Relaxed structures from a DFT study of interstitial Pt in Ga2O3 (C2/m)

They can include metastable forms and reference structures, such as a clean host or a free molecule. Learned potentials proposed many of the starting structures, and made any amorphous part.

A periodic cell (Ga32O48Pt), relaxed in r2SCAN with forces of up to 0.29 eV/Å left:
81
Lattice="7.5168 1.5199 -5.6385 -6.1282 7.5993 -0.0024 4.7396 7.5993 5.6432" pbc="T T T"
O 3.435 6.077 -5.339
Ga 5.313 3.119 -4.678
Ga 5.33 6.123 -4.668
O 7.222 3.035 -4.256
O 1.338 7.623 -4.161
Ga 2.245 6.039 -3.933
Ga 2.232 9.211 -3.937
O 4.928 4.631 -3.526
O 4.912 7.619 -3.498
O 4.686 1.985 -3.297
O 8.782 7.6 -2.292
O 2.603 12.178 -2.256
O 2.478 3.072 -2.22
O 2.681 6.074 -2.179
O 2.688 9.17 -2.184
Ga 5.411 4.514 -1.759
Ga 5.443 7.573 -1.744
Ga -0.644 9.104 -1.659
Ga 5.382 10.615 -1.736
Ga -0.664 6.143 -1.647
O 6.404 6.034 -1.512
O 6.397 9.122 -1.513
O 0.328 4.619 -1.369
O 0.339 10.64 -1.414
O 6.407 12.098 -1.399
O 0.432 7.62 -1.308
Ga 2.183 1.559 -1.067
Ga 8.299 6.096 -1.123
Ga 2.297 7.618 -1.063
Ga 8.289 9.104 -1.13
Ga 2.216 10.674 -1.064
Ga 2.216 4.569 -1.046
O 4.119 4.517 -0.409
O -2.056 6.108 -0.385
O 4.154 7.597 -0.39
O -2.032 9.117 -0.394
O 10.263 9.193 -0.437
O 4.11 10.659 -0.376
O 4.146 13.617 -0.435
O 7.931 7.603 0.054
O 2.041 3.049 0.33
O 2.09 6.075 0.331
O -4.081 7.636 0.308
O 2.078 9.124 0.33
O 8.153 10.658 0.262
O 2.042 12.161 0.266
Ga 4.526 15.207 0.49
Ga 3.956 6.052 0.966
Ga -2.187 7.609 0.992
Ga 3.947 9.121 0.985
Ga -2.166 10.624 0.97
Ga 3.947 12.106 1
O -0.286 4.582 1.322
O 5.831 6.035 1.308
O -0.286 7.597 1.339
O 5.839 9.174 1.307
O -0.259 10.631 1.326
O 5.856 12.209 1.389
Ga 6.741 7.602 1.521
Ga 0.699 3.059 1.624
Ga 0.735 6.087 1.602
Ga 0.727 9.111 1.613
Ga 6.874 10.661 1.629
Ga 0.762 12.157 1.615
O 3.596 4.542 2.122
O 3.638 7.585 2.123
O -2.585 9.13 2.134
O 3.569 10.582 2.161
Pt 2.996 15.185 2.239
O 3.228 13.178 2.385
O 1.202 9.104 3.383
O 0.944 12.17 3.434
O 0.863 15.188 3.426
Ga -2.027 12.093 3.845
Ga 4.101 7.692 3.857
Ga 4.057 10.728 3.913
O 5.01 9.201 4.291
O -1.269 13.687 4.42
Ga 0.799 10.616 4.541
Ga 0.75 13.678 4.613
O 2.705 10.683 5.212

A periodic cell (Ga32O48Pt, charge +5, net moment 1 μB), relaxed in HSE06 with forces of up to 0.13 eV/Å left:
81
Lattice="7.5168 1.5199 -5.6385 -6.1282 7.5993 -0.0024 4.7396 7.5993 5.6432" pbc="T T T"
O 3.427 6.082 -5.268
Ga 5.362 3.061 -4.65
Ga 5.309 6.057 -4.553
O 7.264 3.063 -4.311
O 1.108 7.572 -4.256
Ga 2.074 6.051 -3.989
Ga 8.135 4.63 -3.937
Ga 2.002 9.11 -3.893
O 5.083 1.516 -3.515
O 5.031 4.506 -3.398
O 4.949 7.563 -3.403
Ga 3.99 1.508 -2.159
O 2.653 2.883 -2.158
O 2.59 6.019 -2.224
O 8.629 7.655 -2.219
O 2.624 9.116 -2.18
O 2.582 12.198 -2.217
Ga 5.524 7.532 -1.68
Ga 5.53 10.65 -1.727
Ga 5.447 4.483 -1.622
Ga -0.676 6.15 -1.626
O 0.326 4.594 -1.412
O 6.423 12.188 -1.363
O 6.443 6.002 -1.329
O 0.368 7.695 -1.265
O 6.396 9.098 -1.306
O 0.369 10.533 -1.262
Ga 8.35 6.104 -1.064
Ga 2.334 7.538 -1.145
Ga 2.346 10.698 -1.121
Ga 2.213 4.584 -1.006
Ga 8.298 9.099 -0.966
Ga 1.796 1.521 -0.756
O -2.052 6.129 -0.359
O 4.158 7.588 -0.35
O 10.214 9.105 -0.372
O 4.167 10.624 -0.363
O 4.104 13.678 -0.351
O 4.08 4.521 -0.336
O -1.926 9.122 -0.319
Pt 0.01 9.121 0.009
O 1.943 9.117 0.338
O 1.985 3.053 0.372
O 2.063 6.119 0.358
O -4.152 7.618 0.382
O 8.189 7.562 0.366
O 8.186 10.655 0.4
O 2.067 12.112 0.377
Ga 4.345 9.122 0.778
Ga 3.93 6.058 1.028
Ga 3.908 12.21 1.049
Ga 3.973 15.167 1.006
Ga -2.331 7.543 1.139
Ga -2.319 10.703 1.164
O -0.3 4.64 1.35
O -0.354 7.708 1.28
O -0.353 10.545 1.285
O 5.816 6.047 1.433
O 5.796 12.116 1.448
O 5.995 9.084 1.473
Ga 0.695 6.158 1.643
Ga 0.691 12.09 1.645
Ga 6.888 7.494 1.664
Ga 6.873 10.675 1.676
O 3.553 4.622 2.246
O 3.489 7.757 2.18
O -2.609 9.125 2.198
Ga 2.151 9.131 2.181
O 3.484 10.503 2.194
O 3.59 13.704 2.247
O 1.165 12.136 3.415
O 1.06 9.125 3.537
O 1.269 15.336 3.467
Ga 4.009 7.565 3.989
Ga 3.993 10.746 4
Ga -2.059 12.189 4.008
O 4.886 9.157 4.191
O -1.041 13.723 4.215
Ga 0.846 13.63 4.613
Ga 0.782 10.673 4.658
O 2.693 10.679 5.299

A periodic cell (Ga32O48Pt, charge +4), relaxed in HSE06 with forces of up to 0.13 eV/Å left:
81
Lattice="7.5168 1.5199 -5.6385 -6.1282 7.5993 -0.0024 4.7396 7.5993 5.6432" pbc="T T T"
O 3.42 6.072 -5.267
Ga 5.364 3.066 -4.645
Ga 5.311 6.055 -4.552
O 7.274 3.059 -4.321
O 1.118 7.575 -4.273
Ga 2.069 6.047 -3.986
Ga 8.151 4.623 -3.939
Ga 2.018 9.109 -3.894
O 5.073 1.515 -3.532
O 5.034 4.511 -3.396
O 4.939 7.557 -3.403
O 2.67 2.875 -2.161
O 2.588 6.014 -2.227
O 8.627 7.651 -2.221
O 2.638 9.113 -2.184
O 2.593 12.204 -2.217
Ga 4.031 1.509 -2.14
Ga 5.508 7.538 -1.678
Ga 5.514 10.651 -1.726
Ga 5.472 4.478 -1.611
Ga -0.655 6.144 -1.608
O 0.334 4.57 -1.413
O 6.442 6.02 -1.328
O 0.374 7.653 -1.287
O 6.386 9.102 -1.297
O 0.384 10.573 -1.295
O 6.413 12.186 -1.346
Ga 8.349 6.106 -1.065
Ga 2.297 7.538 -1.147
Ga 2.307 10.698 -1.126
Ga 2.222 4.582 -0.998
Ga 8.295 9.095 -0.97
Ga 1.823 1.517 -0.755
O -2.059 6.099 -0.365
O 4.144 7.591 -0.353
O 10.215 9.106 -0.376
O 4.152 10.631 -0.362
O 4.111 13.689 -0.352
O 4.077 4.535 -0.345
O -1.937 9.119 -0.307
Pt 0.009 9.12 0.006
O 1.955 9.121 0.327
O 1.999 3.05 0.374
O 2.067 6.104 0.366
O -4.137 7.61 0.381
O 8.19 7.569 0.37
O 8.184 10.654 0.404
O 2.074 12.144 0.384
Ga 4.316 9.124 0.777
Ga 3.921 6.057 1.019
Ga 3.901 12.211 1.049
Ga 3.978 15.164 1.011
Ga -2.291 7.542 1.144
Ga -2.281 10.701 1.165
O -0.299 4.622 1.349
O -0.367 7.669 1.313
O -0.357 10.585 1.305
O 5.808 6.07 1.435
O 5.975 9.089 1.473
O 5.792 12.109 1.451
Ga 0.672 6.163 1.632
Ga 0.671 12.097 1.628
Ga 6.887 7.51 1.667
Ga 6.874 10.669 1.682
O 3.556 4.625 2.248
O 3.471 7.766 2.182
O -2.622 9.127 2.202
Ga 2.11 9.132 2.162
O 3.466 10.498 2.199
O 3.608 13.7 2.254
O 1.146 12.141 3.409
O 1.286 15.342 3.463
O 1.069 9.126 3.556
Ga 4.006 7.571 3.982
Ga 3.993 10.731 3.997
Ga -2.054 12.194 4.005
O 4.905 9.151 4.191
O -1.039 13.731 4.211
Ga 0.853 13.63 4.613
Ga 0.776 10.677 4.653
O 2.692 10.672 5.295

A periodic cell (Ga32O48Pt, charge +3, net moment 1 μB), relaxed in HSE06 with forces of up to 0.13 eV/Å left:
81
Lattice="7.5168 1.5199 -5.6385 -6.1282 7.5993 -0.0024 4.7396 7.5993 5.6432" pbc="T T T"
O 3.451 6.094 -5.317
Ga 5.266 3.022 -4.779
Ga 5.275 6.194 -4.745
O 1.057 7.49 -4.411
O 7.234 3.029 -4.228
Ga 2.146 6.082 -3.989
Pt 3.093 10.66 -3.806
O 5.218 4.549 -3.458
O 4.983 7.615 -3.48
O 5.255 1.498 -3.448
Ga 7.168 4.734 -3.351
Ga 1.103 8.931 -3.368
O 2.504 11.977 -2.288
O 2.705 3.076 -2.24
O 2.6 6.071 -2.213
O 8.659 7.532 -2.222
O 2.442 9.116 -2.14
Ga -0.678 6.094 -1.756
Ga 5.457 7.556 -1.719
Ga 5.272 4.516 -1.584
O 6.488 5.954 -1.595
Ga -0.781 9.12 -1.567
O 0.343 7.64 -1.55
Ga 5.502 10.62 -1.547
O 0.304 4.588 -1.439
O 6.445 9.07 -1.395
O 0.263 10.645 -1.433
O 6.454 12.157 -1.369
Ga 2.232 1.58 -1.07
Ga 8.34 9.09 -1.107
Ga 2.167 4.555 -1.026
Ga 8.364 6.084 -0.991
Ga 2.281 7.535 -0.977
Ga 2.163 10.594 -0.863
O -2.038 6.136 -0.457
O 4.155 7.591 -0.379
O 10.227 9.101 -0.394
O 4.093 13.62 -0.432
O 4.07 4.637 -0.302
O -1.969 9.15 -0.275
O 4.096 10.624 -0.349
O 2.162 3.044 0.279
O 2.06 6.097 0.35
O 8.175 7.595 0.339
O 2.038 12.163 0.312
O -3.974 7.812 0.4
O 2.057 9.093 0.395
O 8.176 10.622 0.363
Ga 3.901 15.079 0.92
Ga -2.112 7.563 0.976
Ga -2.144 10.738 1.017
Ga 3.961 6.116 1.093
Ga 3.969 9.118 1.082
Ga 3.979 12.122 1.056
O -0.342 4.633 1.207
O 5.89 6.099 1.296
O -0.245 7.589 1.327
O -0.251 10.65 1.344
O 5.866 9.143 1.368
O 5.873 12.169 1.359
Ga 0.735 6.052 1.635
Ga 0.721 12.178 1.65
Ga 6.834 7.623 1.658
Ga 0.707 9.115 1.676
Ga 6.844 10.656 1.675
O 3.533 13.649 2.144
O 3.637 4.59 2.216
O 3.62 7.613 2.219
O 3.583 10.64 2.201
O -2.486 9.145 2.262
O 1.159 9.104 3.437
O 1.181 12.166 3.409
O 1.212 15.249 3.419
Ga 4.105 7.626 3.99
Ga 4.067 10.656 3.97
Ga -2.023 12.17 3.968
O -1.045 13.7 4.246
O 5.062 9.156 4.266
Ga 0.828 10.648 4.54
Ga 0.831 13.702 4.505
O 2.702 10.636 5.251

A periodic cell (Ga32O48Pt, charge +2), relaxed in HSE06 with forces of up to 0.21 eV/Å left:
81
Lattice="7.5168 1.5199 -5.6385 -6.1282 7.5993 -0.0024 4.7396 7.5993 5.6432" pbc="T T T"
O 3.399 6.107 -5.287
Ga 5.235 3.019 -4.614
Ga 5.232 6.092 -4.618
O 7.119 3.029 -4.383
O 1.125 7.647 -4.216
Ga 2.082 9.192 -4.07
Ga 2.091 6.104 -3.957
O 4.924 1.492 -3.477
O 4.94 4.564 -3.46
O 4.905 7.615 -3.47
Pt 3.788 11.466 -2.876
O 2.833 9.72 -2.429
O 2.601 3.017 -2.256
O 8.254 4.701 -2.257
O 2.54 6.086 -2.166
O 8.701 7.583 -2.192
Ga 5.45 4.569 -1.714
Ga -0.704 6.061 -1.689
Ga 5.358 7.598 -1.711
Ga -0.729 9.082 -1.735
Ga 5.439 13.617 -1.604
O 0.267 4.535 -1.408
O 0.327 7.597 -1.45
O 0.225 10.602 -1.394
Ga 5.602 10.586 -1.423
O 6.333 6.112 -1.315
O 6.456 9.021 -1.339
O 6.492 12.152 -1.294
Ga 2.159 1.507 -1.113
Ga 2.178 4.497 -1.114
Ga 8.257 6.149 -0.988
Ga 8.358 9.096 -1.045
Ga 2.116 7.444 -0.868
Ga 2.054 10.654 -0.897
O 4.11 4.559 -0.351
O -2.053 6.097 -0.409
O 4.018 7.622 -0.408
O -2.034 9.109 -0.408
O 10.204 9.078 -0.377
O 4.071 13.652 -0.356
O 4.124 10.62 -0.247
O 1.954 3.036 0.198
O -4.078 7.633 0.313
O 1.996 9.078 0.282
O 8.142 10.617 0.332
O 2.027 12.163 0.345
O 2.056 5.984 0.415
O 8.144 7.571 0.377
Ga -2.009 10.61 0.819
Ga 3.949 6.107 0.943
Ga -2.156 7.527 0.958
Ga 3.933 15.183 1.034
Ga 3.914 9.126 1.064
Ga 3.943 12.151 1.067
O -0.391 4.644 1.296
O -0.228 7.55 1.264
O -0.19 10.659 1.307
Ga 0.467 3.082 1.365
O 5.779 6.044 1.417
O 5.816 9.118 1.364
O 5.845 12.173 1.411
Ga 6.822 10.636 1.647
Ga 0.699 6.051 1.707
Ga 6.787 7.593 1.65
Ga 0.669 9.086 1.671
Ga 0.737 12.18 1.69
O 3.546 7.55 2.153
O -2.096 9.022 2.183
O 3.485 10.628 2.203
O 3.577 13.674 2.188
O -2.716 11.73 2.302
O 1.15 9.094 3.423
O 1.177 12.168 3.444
O 1.134 15.185 3.409
Ga 4.001 7.566 3.941
Ga 3.998 10.619 3.948
O 4.988 9.093 4.194
O -1.135 13.643 4.22
Ga 0.856 10.639 4.578
Ga 0.785 13.685 4.572
O 2.685 10.64 5.273

A periodic cell (Ga32O48Pt, charge +1, net moment 1 μB), relaxed in HSE06:
81
Lattice="7.5168 1.5199 -5.6385 -6.1282 7.5993 -0.0024 4.7396 7.5993 5.6432" pbc="T T T"
O 3.43 6.112 -5.281
Ga 5.259 3.027 -4.607
Ga 5.268 6.109 -4.599
O 7.15 3.008 -4.341
O 1.102 7.617 -4.278
Ga 2.086 6.097 -3.988
Ga 2.08 9.144 -3.995
O 4.931 1.502 -3.468
O 4.985 4.574 -3.46
O 4.949 7.628 -3.443
Pt 3.773 11.417 -2.837
O 2.601 3.053 -2.232
O 8.219 4.648 -2.222
O 2.562 6.109 -2.217
O 8.697 7.587 -2.213
O 2.532 9.206 -2.198
Ga 5.466 4.582 -1.703
Ga -0.695 6.077 -1.685
Ga 5.383 7.618 -1.673
Ga -0.733 9.091 -1.714
O 0.291 4.562 -1.413
O 0.299 7.603 -1.424
O 0.211 10.61 -1.358
Ga 5.628 10.623 -1.423
O 6.359 6.125 -1.319
O 6.474 9.051 -1.307
O 6.495 12.205 -1.31
Ga 2.189 1.543 -1.073
Ga 2.207 4.576 -1.098
Ga 8.377 9.105 -1.057
Ga 8.269 6.143 -1
Ga 2.191 7.603 -1.033
Ga 2.051 10.614 -0.891
O 4.117 4.581 -0.391
O -2.041 6.106 -0.391
O 4.065 7.628 -0.36
O -2.038 9.136 -0.379
O 10.215 9.103 -0.376
O 4.074 13.657 -0.393
O 4.128 10.613 -0.262
O 1.995 3.082 0.242
O 2.065 6.066 0.343
O 8.157 10.644 0.348
O -4.071 7.641 0.374
O 8.169 7.589 0.372
O 2.012 9.113 0.371
O 2.04 12.161 0.355
Ga -2.041 10.682 0.863
Ga 3.938 6.095 1.015
Ga -2.139 7.551 0.983
Ga 3.935 15.188 1.03
Ga 3.919 9.121 1.08
Ga 3.938 12.153 1.056
O -0.346 4.642 1.293
O -0.227 7.565 1.292
O -0.204 10.687 1.329
Ga 0.499 3.069 1.409
O 5.831 6.094 1.402
O 5.835 9.137 1.395
O 5.845 12.169 1.384
Ga 0.747 6.074 1.655
Ga 6.823 7.621 1.667
Ga 0.659 9.111 1.683
Ga 6.838 10.65 1.667
Ga 0.736 12.206 1.691
O 3.603 4.488 2.18
O 3.567 7.586 2.199
O -2.067 9.042 2.203
O 3.527 10.644 2.214
O 3.58 13.676 2.184
O 1.14 9.12 3.44
O 1.195 12.192 3.449
O 1.158 15.218 3.439
Ga 4.043 7.599 3.97
Ga 4.03 10.646 3.958
Ga -2.077 12.15 3.978
O 5.021 9.127 4.244
O -1.101 13.678 4.256
Ga 0.869 10.667 4.588
Ga 0.805 13.706 4.592
O 2.711 10.65 5.277

A periodic cell (Ga32O48Pt), relaxed in HSE06 with forces of up to 0.11 eV/Å left:
81
Lattice="7.5168 1.5199 -5.6385 -6.1282 7.5993 -0.0024 4.7396 7.5993 5.6432" pbc="T T T"
O 3.429 6.101 -5.279
Ga 5.269 3.024 -4.607
Ga 5.277 6.091 -4.596
O 7.16 3.005 -4.33
O 1.107 7.636 -4.287
Ga 2.073 6.108 -4.001
Ga 2.113 9.157 -3.947
O 4.93 1.506 -3.463
O 4.983 4.562 -3.46
O 4.955 7.599 -3.438
Pt 3.882 11.371 -2.925
O 2.609 3.057 -2.249
O 8.335 4.6 -2.218
O 2.543 6.106 -2.231
O 8.695 7.579 -2.215
O 2.437 9.091 -2.141
Ga 5.46 4.567 -1.699
Ga -0.73 6.071 -1.696
Ga 5.395 7.607 -1.667
Ga -0.746 9.104 -1.696
O 0.279 4.575 -1.422
O 6.388 6.104 -1.36
O 0.242 7.59 -1.417
O 0.23 10.613 -1.369
Ga 5.593 10.606 -1.407
O 6.479 12.197 -1.298
O 6.469 9.036 -1.245
Ga 2.202 1.554 -1.066
Ga 2.204 4.586 -1.119
Ga 8.374 9.102 -1.064
Ga 8.291 6.117 -1.006
Ga 2.141 7.581 -1.014
Ga 2.097 10.585 -0.931
O 4.106 4.598 -0.416
O -2.057 6.08 -0.387
O 4.071 7.633 -0.359
O 10.218 9.117 -0.385
O -2.052 9.159 -0.355
O 4.081 13.66 -0.395
O 4.104 10.601 -0.223
O 1.954 3.118 0.187
O 2.062 6.081 0.323
O 8.161 10.647 0.347
O -4.071 7.624 0.377
O 8.194 7.599 0.363
O 1.984 9.121 0.404
O 2.032 12.157 0.35
Ga -2.135 10.761 0.926
Ga 3.981 6.168 0.994
Ga -2.137 7.533 0.98
Ga 3.951 15.197 1.023
Ga 3.891 9.146 1.105
Ga 3.921 12.154 1.058
O -0.331 4.611 1.313
O -0.214 7.526 1.256
O -0.264 10.71 1.328
O 5.888 6.144 1.355
O 5.833 9.15 1.418
O 5.832 12.176 1.383
Ga 0.547 3.05 1.455
Ga 0.765 6.053 1.647
Ga 6.862 7.656 1.669
Ga 0.578 9.117 1.674
Ga 6.836 10.664 1.657
Ga 0.713 12.213 1.673
O 3.696 4.697 2.135
O 3.573 7.627 2.211
O -1.971 8.925 2.248
O 3.521 10.665 2.245
O 3.565 13.684 2.171
O 1.102 9.116 3.427
O 1.173 12.191 3.438
O 1.17 15.221 3.45
Ga -2.103 12.13 3.928
Ga 4.06 7.592 3.975
Ga 4.044 10.644 3.98
O 5.033 9.123 4.253
O -1.106 13.665 4.267
Ga 0.853 10.662 4.579
Ga 0.786 13.699 4.598
O 2.702 10.643 5.273

A periodic cell (Ga32O48Pt, charge +6), relaxed in HSE06 with forces of up to 0.18 eV/Å left:
81
Lattice="7.5168 1.5199 -5.6385 -6.1282 7.5993 -0.0024 4.7396 7.5993 5.6432" pbc="T T T"
O 3.435 6.094 -5.267
Ga 5.36 3.06 -4.655
Ga 5.309 6.06 -4.55
O 7.254 3.064 -4.307
O 1.097 7.566 -4.244
Ga 2.078 6.052 -3.991
Ga 8.12 4.63 -3.938
Ga 1.984 9.108 -3.9
O 5.099 1.514 -3.495
O 5.026 4.506 -3.402
O 4.956 7.569 -3.399
Ga 3.97 1.511 -2.165
O 2.646 2.889 -2.156
O 2.591 6.019 -2.222
O 8.634 7.655 -2.215
O 2.603 9.115 -2.181
O 2.575 12.192 -2.22
Ga 5.539 7.531 -1.679
Ga 5.548 10.652 -1.719
Ga 5.429 4.496 -1.634
Ga -0.698 6.142 -1.643
O 0.319 4.605 -1.415
O 6.435 12.195 -1.375
O 6.445 5.993 -1.328
O 0.36 7.728 -1.253
O 6.406 9.097 -1.31
O 0.356 10.501 -1.254
Ga 8.351 6.101 -1.067
Ga 2.37 7.537 -1.144
Ga 2.376 10.696 -1.123
Ga 2.203 4.581 -1.014
Ga 8.3 9.101 -0.962
Ga 1.779 1.521 -0.763
O -2.042 6.154 -0.351
O 10.209 9.106 -0.369
O 4.177 10.619 -0.365
O 4.097 13.667 -0.353
O 4.085 4.512 -0.327
O 4.17 7.588 -0.347
O -1.924 9.125 -0.32
Pt 0.009 9.119 0.006
O 2.058 6.129 0.349
O 1.94 9.115 0.34
O 1.973 3.054 0.369
O -4.163 7.622 0.384
O 8.19 7.558 0.367
O 8.19 10.654 0.396
O 2.057 12.087 0.369
Ga 4.363 9.121 0.785
Ga 3.94 6.061 1.036
Ga 3.918 12.205 1.045
Ga 3.966 15.164 1.001
Ga -2.362 7.544 1.141
Ga -2.355 10.704 1.163
O -0.302 4.649 1.35
O -0.341 7.741 1.273
O -0.344 10.511 1.27
O 5.824 6.035 1.437
O 5.801 12.12 1.444
O 6.01 9.082 1.475
Ga 0.714 6.146 1.655
Ga 6.891 7.49 1.665
Ga 6.875 10.679 1.673
Ga 0.713 12.098 1.662
O 3.552 4.622 2.244
O 3.497 7.751 2.178
O -2.587 9.126 2.2
Ga 2.173 9.129 2.188
O 3.493 10.504 2.189
O 3.572 13.7 2.239
O 1.182 12.14 3.423
O 1.044 9.127 3.517
O 1.261 15.335 3.473
Ga 4.007 7.561 3.993
Ga 3.991 10.751 4
Ga -2.063 12.188 4.01
O 4.872 9.158 4.19
O -1.046 13.72 4.219
Ga 0.837 13.635 4.617
Ga 0.788 10.676 4.662
O 2.692 10.682 5.298

A periodic cell (Ga32O48Pt, charge +6), relaxed in DD-RSH-CAM with forces of up to 0.15 eV/Å left:
81
Lattice="7.5168 1.5199 -5.6385 -6.1282 7.5993 -0.0024 4.7396 7.5993 5.6432" pbc="T T T"
O 3.439 6.093 -5.256
Ga 5.357 3.056 -4.657
Ga 5.316 6.058 -4.554
O 7.252 3.058 -4.31
O 1.099 7.57 -4.256
Ga 2.069 6.056 -3.991
Ga 8.114 4.62 -3.941
Ga 1.98 9.108 -3.9
O 5.07 1.512 -3.512
O 5.064 4.506 -3.403
O 5.004 7.574 -3.407
Ga 3.958 1.51 -2.171
O 2.635 2.879 -2.158
O 2.547 6.026 -2.214
O 8.596 7.656 -2.215
O 2.569 9.116 -2.172
O 2.528 12.187 -2.213
Ga 5.545 7.541 -1.676
Ga 5.551 10.653 -1.72
Ga 5.432 4.504 -1.631
Ga -0.693 6.137 -1.644
O 0.312 4.598 -1.407
O 6.433 12.19 -1.363
O 6.436 5.999 -1.319
O 6.408 9.103 -1.307
O 0.358 7.732 -1.232
O 0.352 10.496 -1.229
Ga 8.344 6.103 -1.064
Ga 2.364 7.539 -1.134
Ga 2.373 10.696 -1.112
Ga 2.197 4.582 -1.01
Ga 8.302 9.105 -0.96
Ga 1.78 1.52 -0.764
O -2.049 6.157 -0.366
O 4.165 7.596 -0.353
O 10.205 9.102 -0.377
O 4.171 10.611 -0.371
O 4.092 13.667 -0.363
O 4.076 4.512 -0.339
O -1.911 9.124 -0.334
Pt 0.008 9.119 0.007
O 1.978 3.046 0.375
O 2.067 6.129 0.361
O -4.157 7.631 0.39
O 8.193 7.555 0.368
O 1.926 9.116 0.354
O 8.194 10.658 0.404
O 2.064 12.084 0.384
Ga 4.361 9.122 0.785
Ga 3.946 6.059 1.032
Ga 3.926 12.208 1.038
Ga 3.967 15.168 0.994
Ga -2.359 7.545 1.13
O -0.337 7.745 1.248
O -0.342 10.508 1.249
Ga -2.35 10.702 1.152
O -0.294 4.642 1.34
O 5.83 6.042 1.428
O 5.807 12.119 1.439
O 6.011 9.085 1.458
Ga 0.711 6.137 1.652
Ga 6.888 7.499 1.66
Ga 6.873 10.677 1.669
Ga 0.708 12.104 1.663
O 3.596 4.615 2.236
O 3.508 7.76 2.18
O -2.553 9.125 2.19
Ga 2.185 9.13 2.193
O 3.504 10.496 2.192
O 3.612 13.701 2.233
O 1.142 12.138 3.429
O 1.073 9.129 3.534
O 1.25 15.344 3.47
Ga 4.01 7.564 3.997
Ga 3.993 10.741 4.005
Ga -2.054 12.184 4.01
O 4.87 9.155 4.207
O -1.052 13.721 4.224
Ga 0.829 13.632 4.624
Ga 0.787 10.672 4.669
O 2.689 10.685 5.297

A periodic cell (Ga32O48Pt, charge +6, net moment 2 μB), relaxed in DD-RSH-CAM:
81
Lattice="7.5168 1.5199 -5.6385 -6.1282 7.5993 -0.0024 4.7396 7.5993 5.6432" pbc="T T T"
O 3.426 6.084 -5.261
Ga 5.348 3.049 -4.662
Ga 5.308 6.07 -4.579
O 7.232 3.048 -4.277
O 1.102 7.572 -4.255
Ga 2.076 6.062 -3.981
Ga 8.086 4.617 -3.93
Ga 1.994 9.105 -3.899
O 5.06 1.522 -3.502
O 5.036 4.514 -3.422
O 4.975 7.571 -3.408
Ga 3.956 1.498 -2.157
O 2.636 2.879 -2.151
O 2.572 6.018 -2.211
O 8.605 7.65 -2.229
O 2.544 9.131 -2.16
O 2.536 12.187 -2.211
Ga 5.348 4.6 -1.661
Ga 5.534 7.561 -1.685
Ga 5.575 10.651 -1.725
Ga -0.691 6.135 -1.622
O 0.308 4.583 -1.413
O 6.452 12.192 -1.395
O 6.43 6.018 -1.324
O 6.416 9.103 -1.303
O 0.372 7.65 -1.237
O 0.343 10.585 -1.18
Ga 8.354 6.117 -1.078
Ga 2.333 7.531 -1.123
Ga 2.443 10.697 -1.104
Ga 2.177 4.588 -1.003
Ga 8.31 9.099 -0.981
Ga 1.777 1.51 -0.761
O -2.078 6.129 -0.37
O 4.161 7.599 -0.356
O 10.204 9.095 -0.372
O 4.205 10.615 -0.371
O 4.101 13.665 -0.362
O 4.07 4.496 -0.327
O -1.916 9.107 -0.325
Pt 0.01 9.061 0.008
O 1.934 9.093 0.346
O 1.944 3.038 0.376
O 2.085 6.096 0.371
O -4.152 7.635 0.399
O 8.197 7.552 0.364
O 8.191 10.656 0.393
O 2.084 12.077 0.376
Ga 4.364 9.115 0.778
Ga 3.933 6.058 1.041
Ga 3.943 12.22 1.049
Ga 3.968 15.168 1.01
Ga -2.32 7.536 1.12
Ga -2.426 10.696 1.146
O -0.328 10.589 1.196
O -0.31 4.632 1.345
O -0.358 7.666 1.261
O 5.836 6.064 1.424
O 5.817 12.125 1.437
O 6.01 9.103 1.459
Ga 0.691 6.14 1.627
Ga 6.891 7.527 1.654
Ga 6.884 10.685 1.675
Ga 0.788 12.2 1.684
O 3.603 4.604 2.239
O 3.519 7.749 2.185
O -2.526 9.137 2.187
Ga 2.189 9.107 2.181
O 3.504 10.485 2.184
O 3.604 13.696 2.242
O 1.159 12.14 3.439
O 1.078 9.135 3.521
O 1.242 15.345 3.467
Ga 4.009 7.555 4.002
Ga 3.986 10.732 3.997
Ga -2.049 12.182 4.013
O 4.864 9.147 4.219
O -1.047 13.717 4.222
Ga 0.828 13.63 4.637
Ga 0.795 10.665 4.674
O 2.689 10.677 5.297
